First-principles data

With revPBE, we obtain for rock-salt SrSe [Fm-3m] (-2.4% uniaxial strain along [001]) a hole mass (harmonic mean over directions) of 0.446 m_e.

With DFT-LDA, we obtain for orthorhombic Cu2Nb3S6Te [Amm2] a density of states within about 0.4 eV of the Fermi level of 0.418 states/eV per atom.

With Stillinger-Weber (force field), we obtain for a sheet of WMoSe4 (+1% biaxial strain in its plane) an energy relative to the unstrained cell of 2.910 meV/atom and a mean in-plane stress, positive in tension of 1.422 N/m.

With DFT (PBEsol), we obtain for tetragonal InSc2AlN4 [P-4m2] ((001)-plane biaxial strain: +0.75%) a volume of 13.5 Å³ per atom.

Calculations on triclinic Ge2BiSbTe5 [P1] (P1 ordering, 44% unlike pairs) with MACE-MPA-0 (machine-learned potential) yield a volume of 33.2 Å³ per atom.

With DFT (PBE), we obtain for orthorhombic CdFeOTe [Cmmm] a density of states within about 0.4 eV of the Fermi level of 0.809 states/eV per atom and a largest spin moment on one atom of 2.859 μB.

As measured, CrTe (P63/mmc) has an ordered moment of 2.45 μB (NiAs type, for Cr). Calculations on NiAs-type CrTe with optB88-vdW yield a density of states within about 0.2 eV of the Fermi level of 0.520 states/eV per atom, a mean Fermi velocity of 3.692 10⁵ m/s, a spin polarisation near the Fermi level of 50.50 % and a largest spin moment on one atom of 3.666 μB.

Measurements on Mg0.5Zn0.5O (alloy, P63mc) find a band gap of 4.5 eV (film). With HSEsol, we obtain for trigonal ordered Mg0.5Zn0.5O [P3m1] a calculated band gap of 3.42 eV.

With DFT (PBEsol), we obtain for orthorhombic Al3P2As [Imm2] (remark: doubtful) a mean electron mass of 0.31 electron masses.

With r²SCAN+D3(BJ), we obtain for cubic Sc2Zr2O7 [Fd-3m] a bulk modulus of 182 GPa.

Calculations on orthorhombic TaMo4 [Fmmm] with PET-OMat-S (machine-learned potential) yield an energy of formation of -0.05 eV per atom.

Calculations on tetragonal Pd2BC2 [I4/mmm] with DFT (PBEsol) yield an energy of formation of 0.82 eV per atom.

With DFT (PBE), we obtain for trigonal Al3BP3Sb [P3m1] a density of states within about 0.2 eV of the Fermi level of 0.152 states/eV per atom.

Calculations on Si2CN4 [Aea2] (+1% biaxial strain in the (001) plane) with DFT (PBEsol) (remark: doubtful) yield a hole mass (harmonic mean over directions) of 1.905 m_e.

Calculations on Mn3Al [I4/mmm] with PET-OMat-S (machine-learned potential) yield a volume of 12.5 Å³ per atom.

With DFT (PBE), we obtain for orthorhombic ordered Zr0.25Ti0.75O2 [Cmmm] a volume of 11.3 Å³ per atom.

With DFT (PBEsol), we obtain for rhombohedral BiRuV2O6 [R3] (remark: not the ground state) a density of 7.724 g/cm³, a mean distance to the nearest neighbour of 1.984 Å, a lattice constant a of 5.366 Å, a lattice constant c of 13.14 Å and a mean distance from the V site to its first shell of neighbours of 1.964 Å.

With SCAN, we obtain for rhombohedral TiOF [R-3m] (+1% biaxial strain parallel to (0001), zero out-of-plane strain) a net moment of 0.33 μB per atom.

Calculations on hexagonal VMoAs2 [P-6m2] with DFT (PBE) yield a volume of 15.9 Å³ per atom.

With DFT (PBE), we obtain for monoclinic MgCoO2 [Cm] ((100)-plane biaxial strain: -0.5%) a largest spin moment on one atom of 2.362 μB, an energy relative to the unstrained cell of 0.356 meV/atom and a mean in-plane stress, positive in tension of -0.805 GPa.

Measurements on unstrained TlAlF4 (P4/mmm) find a volume of 14.23 Å³/atom (diffraction). With PET-OMAD-S (machine-learned potential), we obtain for tetragonal TlAlF4 [P4/mmm] ([001] axis strained uniaxially by -1.5%) a volume of 13.9 Å³ per atom.

Calculations on orthorhombic ordered Ge0.5Si0.5O2 [Cmmm] with revPBE yield an energy of formation of -1.85 eV per atom.

In experiments on AgCd (Pm-3m), the band gap is 0 eV (metallic, no gap). With DFT (PBEsol), we obtain for AgCd [Pm-3m] a calculated band gap of 0.00 eV.

With HSE06@PBE, we obtain for tetragonal GeWO5 [I4mm] (with the lattice vectors of SnWO5) a calculated smallest direct gap of 2.852 eV.